Formula	Symmetry	System	experiment	Functional	Result
CsMg$_{4}$SbP$_{2}$	P4/mmm	-	-	CAM-B3LYP	computed minimum vertical band gap 4.382 eV
Ca2GeS4	P21/m	-2.4% uniaxial strain along [001]	-	HSE06	computed minimum vertical band gap 3.352 eV; strain energy E$_{s}$ 3.166 meV per atom; uniaxial stress σ (positive in tension) -1.778 GPa
MgB$_{2}$GeO$_{6}$	R$\bar{3}$	at 4 GPa	-	DD-PBE0	computed minimum vertical band gap 8.347 eV; median of the optical transition energies 16.03 eV
C8H16N2O8S2	P-1	-	-	DD-RSH-CAM	computed minimum vertical band gap 7.033 eV
C$_{5}$H$_{6}$N$_{2}$O$_{4}$	P$\bar{1}$	at 6 GPa	-	HSE06+D3	computed minimum vertical band gap 4.582 eV
alpha-arsenic telluride	-	+1% uniaxial strain along [001]	unstrained As2Te3 (monoclinic, C2/m): band gap 1.0 eV (0 K)	HSE06+D3(BJ)	computed minimum vertical band gap 0.873 eV
ordered In$_{0.2}$Ga$_{0.8}$P$_{0.2}$Sb$_{0.8}$	I$\bar{4}$	-	-	HSE06	computed minimum vertical band gap 0.863 eV
MgNb$_{2}$O$_{6}$ (magnesium niobate)	P$\bar{3}$1m	on the lattice of MgV2O6	unstrained MgNb2O6 (Pbcn): optical gap 4.2 eV (single crystal, 15 K, optical absorption edge)	GW (G₀W₀@r2SCAN)	computed minimum vertical band gap 4.985 eV